Formula  Space group  Case  experimental value  Method  V/N [A^3/atom]
cubic germanium antimonide  F-43m  -  -  LDA  31
α-iron  -  (001) plane strained biaxially by -2%  unstrained Fe (Im-3m): volume = 11.78 Å³/atom (298 K, diffraction)  PET-OMat-S (machine-learned potential)  11
L10 MnGa  P4/mmm  +0.5% biaxial strain in the (001) plane  -  PBEsol  13
21R-SiC  R3m  +1.6% biaxial strain in the (0001) plane  unstrained SiC (P3m1): volume = 10.34 Å³/atom (diffraction)  PBEsol  11